Calculated properties

| formula | symmetry | system | lab value | method | remark | result |
|---|---|---|---|---|---|---|
| LaZn2InAs | No. 129 | (100) surface, 4.7 Å film | - | DFT-PBE | - | surface energy 0.51 J/m2 |
| Ga2AlBP4 | Pm | - | - | PET-MAD-S 1.6 (machine-learned potential) | - | mean atomic volume 18.0 Å³ per atom |
| CuAl7 | No. 12 | under -3.6% of biaxial strain in the (001) plane ({111} on the underlying cubic axes) | - | DFT-PBEsol | - | cell length a 9.349 angstrom; lattice parameter b 5.420 angstrom; c 4.948 angstrom |
| Ga2PAs | No. 156 | (11-20) surface, 3.9 Å film | - | HSE06@PBE | - | ionization potential (IP) 6.08 eV |
| β-NaS | - | neutral Na vacancy (site 2 of 2), under +1% of biaxial strain in the (0001) plane, 32-atom cell | - | DFT-PBEsol | - | average outward breathing displacement of the defect's nearest neighbours 0.015 angstrom; maximum host-atom displacement 0.123 angstrom |
| anti-CdI2-type Ti2O | No. 164 | (10-10) surface, 15.5 Å film | - | DFT (LDA) | - | density of electronic states g(E) within roughly 0.2 eV on either side of the Fermi level 0.936 states/eV per atom |
| WMo | Cmmm | - | - | DFT-PBE | - | mean atomic volume 16.0 Å³ per atom |
| Ni2Au | No. 12 | (100) surface, 19.6 Å film | - | DFT-PBEsol | - | vacuum work function 5.25 eV |
| tetragonal HfO2 | - | (100) surface, 7.1 Å film | - | rev-vdW-DF2 | - | ionization potential (IP) 6.12 eV |
| Al2In2PAs2Sb | No. 25 | - | - | PBEsol+D3(BJ) | - | mean atomic volume 25.3 Å³ per atom |
| Mg3ZnO4 | No. 65 | neutral Zn vacancy, under -1% of biaxial strain in the (001) plane ({110} on the underlying cubic axes), 32-atom cell | - | DFT-PBEsol | - | average outward breathing displacement of the defect's nearest neighbours 0.105 angstrom; maximum host-atom displacement 0.115 angstrom |
| Sc3In2N5 | No. 12 | neutral N vacancy (next to 1 In and 5 Sc), 30-atom cell, from the pure elements | - | SCAN | doubtful: it includes the strain energy of another functional's geometry | defect formation enthalpy ΔHf 3.75 eV |
| hcp Ag | P63/mmc | - | - | DFT (LDA) | - | density of electronic states g(E) within roughly 0.2 eV on either side of the Fermi level 0.283 states/eV per atom; Fermi-surface average of vF 13.15 10⁵ m/s |
| CoNiGeSi | P21/m | - | - | PW91 | - | density of electronic states g(E) within roughly 0.2 eV on either side of the Fermi level 0.417 states/eV per atom |
| FeB-type YNi | No. 62 | (001) surface, 5.4 Å film | - | DFT-PBEsol | - | vacuum work function 3.04 eV |
| δ-TiH2 | - | (110) surface, 7.7 Å film | - | DFT-r2SCAN | - | density of electronic states g(E) within roughly 0.2 eV on either side of the Fermi level 0.447 states/eV per atom |
| TaZrCu | I4mm | - | - | DFT-PBEsol | - | cell length a 2.880 angstrom; c 12.23 angstrom |
| InGa3Sb4 | No. 115 | neutral In self-interstitial, 32-atom cell, from the pure elements | - | DFT-PBEsol | - | defect formation enthalpy ΔHf 1.49 eV |
| YNiAl | P-62m | neutral Al-on-Ni antisite (9-fold site), 27-atom cell | - | DFT-PBEsol | - | density of electronic states g(E) within roughly 0.4 eV on either side of the Fermi level 0.685 states/eV per atom |
| ScBiO2S | No. 63 | - | - | HSEsol | doubtful: it includes the strain energy of another functional's geometry | formation energy referenced to the I4/mmm phases of Bi2O2S and Sc2O2S 45.05 meV per atom |
| Ti | Fm-3m | (110) surface, 5.7 Å film | - | DFT-PBEsol | - | avg. NN distance rNN 2.693 angstrom; extent of the slab's atomic coordinates along the surface normal 4.047 angstrom; separation of the closest pair of atoms 2.693 angstrom |
| rutile (TiO2) | - | neutral Ti vacancy, 24-atom cell, O-rich | - | SevenNet-l3i5+D3(BJ) (machine-learned potential) | - | defect formation enthalpy ΔHf 5.55 eV |
| Ag7Cu6Al | Pm | neutral Cu vacancy (site 6 of 6), 28-atom cell, from the pure elements | - | DFT (LDA) | doubtful: it includes the strain energy of another functional's geometry | defect formation enthalpy ΔHf 0.85 eV |
| Te2As2S | C2/m | - | - | PET-OMat-S+D3(BJ) (machine-learned potential) | doubtful: it relaxed to a cell whose proportions differ from the given one's by over 8% | E_f -0.04 eV atom⁻¹ |
| AlGaCl6 | No. 5 | - | - | DFT (LDA) | - | computed band gap Eg 3.41 eV |
| TaSiC2 | No. 160 | - | - | DFT-PBEsol | - | cell length a 3.191 angstrom; c 16.57 angstrom; mass per unit volume 7.945 g/cm^3; avg. NN distance rNN 1.957 angstrom; separation of the closest pair of atoms 1.918 angstrom |
| SnSi3O8 | No. 47 | substitutional Sb impurity at the Si site (site 1 of 3), 1 in 9 | - | DFT-PBEsol | doubtful | ΔE_sub 6.89 eV |
| Sn4S5Se3 | No. 160 | neutral S-on-Se antisite, 24-atom cell, from the pure elements | - | DFT-r2SCAN | - | defect formation enthalpy ΔHf -0.11 eV |
| CdP4 | No. 14 | - | volume = 20.67 Å³/atom (diffraction) | DFT-PBEsol | - | mean atomic volume 20.1 Å³ per atom |
| 2H-MoSe2 | - | neutral Mo vacancy, 24-atom cell, Mo-rich | - | SevenNet-l3i5+D3(BJ) (machine-learned potential) | - | defect formation enthalpy ΔHf 3.61 eV |
| Ni4SiGe3 | No. 6 | - | - | DFT-r2SCAN | - | computed band gap Eg 0.00 eV |
| Pd | Fm-3m | - | bulk modulus = 187 GPa (fcc, 298 K, annealed) | DFT-PBEsol | - | incompressibility 206 GPa |